formula	space group	experiment	method	atomic volume [A^3/atom]
AlBi3Se6	Cmc21	-	r2SCAN+rVV10	27.7
Pu2InLiCl8	P2/m	-	r2SCAN+rVV10	28.9
ZnTi5Sb2	I4/mcm	-	DFT (r2SCAN)	17.6
Mn3TlS5	P-1	-	DFT (r2SCAN)	20.0
Ni4Co5Cr2	C2/m	-	DFT (r2SCAN)	11.1
Cr4Li3K8O16	P1	-	r2SCAN+U	15.8
Y4La7Ca	P-1	-	DFT (r2SCAN)	37.2
Pb2KRbSb2	P3m1	-	r2SCAN+rVV10	38.5
W2AlCoO8	P-1	-	r2SCAN+U	10.5
BaNpNbO6	P-31c	-	DFT (r2SCAN)	16.8
C10H13NO6	P1	-	r2SCAN+rVV10	8.6
Pt6Ca2P	C2/m	-	DFT (r2SCAN)	17.4
In2Pt4HfSc	P-6m2	-	DFT (r2SCAN)	18.6
Fe2HgBr6Cl2	P-3	-	r2SCAN+U+rVV10	32.5
VPdGa2	P4/mmm	-	DFT (r2SCAN)	14.4
Ba3TeO6	R-3	-	DFT (r2SCAN)	17.1
Zn2FeZr5	Pbam	-	DFT (r2SCAN)	19.5
GaIn4S6	Cc	-	r2SCAN+rVV10	25.3
C5H4CoNO3P	P21/c	volume 10.99 Å³/atom (173 K, diffraction)	r2SCAN+rVV10	10.5
LiAgS	Cmme	-	DFT (r2SCAN)	19.0
SnPt2RhBa8	Cmmm	-	DFT (r2SCAN)	46.3
C20H14OS	P21/m	-	r2SCAN+rVV10	9.7
Tl2ReBr2Cl4	I4/mmm	-	r2SCAN+rVV10	27.1
Au2MgCa2	P4/mbm	-	DFT (r2SCAN)	24.5